r²SCAN run on SbAs3N4O4 (P1) finished: mean high-frequency relative permittivity = 3.798, static refractive index n(0) averaged over directions = 1.949
r2SCANh run on AcScTeO6 (P312), +2% uniaxial strain along [0001], other dimensions held finished: calculated direct band gap = 4.606 eV, strain-induced change in total energy = 2.894 meV/atom, uniaxial stress (+ tensile, − compressive) = 3.147 GPa
PET-MAD-S 1.6 (machine-learned potential) run on Ti2MoSi2 (C2/m) (remark: doubtful: it relaxed to a cell whose proportions differ from the given one's by over 8%) finished: incompressibility = 150 GPa
HSEsol run on HfZrTa2N2 (Imma) finished: calculated electronic band gap = 0.00 eV
GGA-PBEsol run on Y3Sc3PtSi2 (P-62m) finished: average DOS within approximately ±0.2 eV of the Fermi level = 1.458 states/eV per atom, GH = 37.38 GPa, Hill Young's modulus EH = 97.78 GPa, second-order elastic constant C11 = 120.4 GPa, second-order elastic constant C12 = 63.94 GPa, second-order elastic constant C13 = 70.06 GPa
r²SCAN run on MgV2O6 (C2/m), uniaxial strain ε = -3.6% along [100] (remark: doubtful: a label or description may not fit the structure that was computed) finished: cell volume per atom = 12.5 Å3/atom; vs experiment: unstrained MgV2O6 (C2/m): volume = 11.28 Å³/atom (diffraction)
DFT-LDA run on HfPt5Al (P4/mmm) finished: average DOS within approximately ±0.2 eV of the Fermi level = 0.335 states/eV per atom
r²SCAN run on Ta2WNb2C5 (P3m1) finished: density = 11.64 g/cm3, mean nearest-neighbour (NN) spacing = 2.237 Å, cell parameter a = 3.017 Å, c-axis length = 14.32 Å, mean distance between the niobium site and the 6 closest atoms = 2.271 Å
r²SCAN run on CuCd2InSe4 (Cm), under biaxial strain of +2% in the (010) plane, other dimensions fixed finished: lowest zone-centre optic mode frequency (negative when imaginary) = 40.03 cm^-1
r2SCAN+SOC run on ZrCuGeSi (P4/nmm) finished: average DOS within approximately ±0.2 eV of the Fermi level = 0.387 states/eV per atom
PET-OMat-S+D3(BJ) (machine-learned potential) run on BaSr2Mg6N6 (P-31m) finished: incompressibility = 94 GPa
HSEsol run on Cd2Be3S3Se2 (Imm2) (remark: doubtful) finished: hole effective mass mh* harmonically averaged over directions = 0.447 m_e
optB86b-vdW run on Zr2VMn (R-3m) finished: average DOS within approximately ±0.4 eV of the Fermi level = 1.259 states/eV per atom, maximum atom-resolved spin moment = 1.770 μ_B
GGA-PBEsol run on FrCsTiCl6 (F-43m) finished: formation energy from the elements = -1.92 eV per atom
PBEsol+SOC run on MgAu2GeS2Se2 (C2) finished: calculated direct band gap = 1.045 eV
DFT-LDA run on ZnSnBr6 (R-3) finished: cell volume per atom = 25.8 Å3/atom